DFT results

c-diindium trioxide was studied in optB88-vdW, where its calculated E_gap equals 0.99 eV. In experiments on it, the band gap is 2.89 eV.

LuCd4O(BO3)3 (Cm) was studied in HSE06+D3, where its formation enthalpy equals -2.13 eV per atom.

Within revPBE, sillenite-type Bi₁₂GeO₂₀ is found to have an average volume per atom of 17.4 Å3/atom. In the lab, it shows a volume of 15.82 Å³/atom (diffraction).

cubic dimagnesium stannide was studied in BLYP, where its lattice constant a equals 6.883 Å. Measurements on it find a = 6.78 Å (CaF2 type).

Within r2SCAN+rVV10, Tl2CeP2S7 (P21/c) is found to have a magnetic moment per atom of 0.08 μ_B/atom.

Within revTPSS, InPS₄ (I4̄) is found to have a calculated E_gap of 2.56 eV. Experimentally, it has a band gap of 3.44 eV.

Within vdW-DF3-opt2, cubic Laves phase LuAl₂ is found to have an average volume per atom of 19.0 Å3/atom.

beta-LiAl (Fd-3m) was studied in PET-OMat (a learned potential that was trained on PBE), at its own relaxed structure and not DFT's, where its formation enthalpy equals -0.19 eV per atom. Experimentally, it has a formation enthalpy of -48.6 kJ/mol (experimental value quoted from Barin's thermochemical tables).